| formula | space group | case | experimental value | functional | remark | result |
|---|---|---|---|---|---|---|
| Ta₃C₂ | Fddd | - | - | PBE | - | density 14.50 g/cm3; decomposition energy (negative if stable) 38 meV/atom; cohesive energy (E_coh) 8.61 eV atom⁻¹; electronic density of states at the Fermi level N(EF) 0.49 per eV per atom |
| molysite (iron trichloride) | - | - | - | r2SCAN+U+rVV10 | - | spin-spiral energy gain over the lowest collinear state 0.0 meV per magnetic atom; turn angle per unit length of the magnetic spiral 0 ° per nm; deviation from collinearity of the nearest mutually rotated spins in the spin spiral 0.00 deg; fraction of the spin-twist energy cost canceled by competing exchange interactions 35 % |
| CoNiTe₂ | P-3m1 | - | - | PBE | - | density 8.55 g/cm3; decomposition energy (negative if stable) 76 meV/atom; cohesive energy (E_coh) 3.76 eV atom⁻¹; electronic density of states at the Fermi level N(EF) 0.81 per eV per atom |
| LiAsSe₂ | Cc | - | volume 21.74 Å³/atom (100 K, diffraction) | r2SCAN+D4 | - | volume per atom 22.1 Å^3/atom |
| NbTaO₄Cl₂ | P2₁/m | - | - | r2SCAN+rVV10 | - | compression modulus 60 GPa |
| ZnCu₂NiSb₂(0001) slab | R3m | without spin polarization | - | r²SCAN | - | surface formation energy 0.81 J m⁻² |
| strontium iron molybdate | C2/m | - | Sr2FeMoO6 (double perovskite, P4/mmm): density 5714 kg/m³ | r2SCAN+U | - | density 5.61 g/cm3 |
| lithium chromate(V) | Pmn2₁ | - | - | r2SCAN+U | - | volume per atom 10.4 Å^3/atom |
| YAgS₂ | I4₁md | - | - | PBE | - | calculated minimum direct band gap 1.89 eV |
| Co₂TeO₆ | P312 | - | - | HSE06 | - | HSE06 band gap 1.92 eV |
| Mn2Fe8C | Cmmm | - | - | r²SCAN | - | ΔEf 0.06 eV atom⁻¹ |
| MnRuF6 | R-3 | - | - | r2SCAN+U | - | highest magnetic moment on any atom 4.18 μB; magnetic polarization J 0.00 T |
| Ni₂ScSi | P6₃/mmc | - | - | r²SCAN | - | magnetic moment per atom 0.00 μB/atom |
| TiAlRbO₄ | Imm2 | - | - | r²SCAN | - | volume per atom 17.5 Å^3/atom |
| TaAlMg₂O₆ | R3 | - | - | PBE | - | ΔEf -2.84 eV atom⁻¹ |
| MoCrO₃ | R-3 | - | - | r2SCAN+rVV10 | - | ΔEf -2.18 eV atom⁻¹ |
| cubic elpasolite YKCs₂F₆ | - | - | volume 21.06 Å³/atom (diffraction) | r²SCAN | - | volume per atom 21.0 Å^3/atom |
| GdCsGeS₄ | P2₁ | - | - | r2SCAN+rVV10 | - | shear modulus G 15 GPa; E 38 GPa |
| PdNiRb₂F₆ | P4/mmm | double counting: following, kelvin: 600 | - | PBEsol+DMFT at 600 K | - | minimum of the magnetic-ion character at the VBM and at the CBM (DMFT, 0 if gapless or if the gap is set by a wide band) 74 % |
| TiW2Cu | P4/nmm | - | - | PBE | - | volume per atom 15.2 Å^3/atom |
| Eu2IBrF2 | P4mm | - | - | r2SCAN+rVV10 | the magnetic order is undecided | magnetic moment per atom 2.33 μB/atom |
| Cd₇Pt₂Ba | P6/mmm | - | - | r²SCAN | - | calculated band gap 0.00 eV |
| Mn4FePt | Cmmm | - | - | r²SCAN | - | density 9.46 g/cm3; decomposition energy (negative if stable) 83 meV/atom; cohesive energy (E_coh) 4.11 eV atom⁻¹; electronic density of states at the Fermi level N(EF) 0.36 per eV per atom |
| TaRbCl₆ | C2/c | - | - | r2SCAN+rVV10 | - | density 3.73 g/cm3; decomposition energy (negative if stable) -82 meV/atom; cohesive energy (E_coh) 4.02 eV atom⁻¹ |